DFT results

| formula | symmetry | system | method | remark | average volume per atom [Å3/atom] | measured |
|---|---|---|---|---|---|---|
| tetragonal NbO₄Y | - | - | SevenNet-0 (machine-learned potential) | - | 12.8 | NbO4Y (C2/c): volume = 12.22 Å³/atom (diffraction) |
| Cu₄InSb | #216 | - | vdW-DF-cx | - | 15.4 | - |
| RbBrCl2 | R-3m | - | r2SCAN | - | 30.6 | - |
| AlCuNiZr | #164 | - | r2SCAN | - | 14.9 | - |
| FePtRh | #107 | - | PBEsol | not the ground state | 13.3 | - |
| wurtzite MgSe | P63mc | - | B1WC | - | 25.9 | - |
| In₈S₂SeTe | #25 | 1/1 superlattice | HSE12s | - | 27.0 | - |
| InPdPtY | #186 | - | r2SCAN | - | 20.2 | - |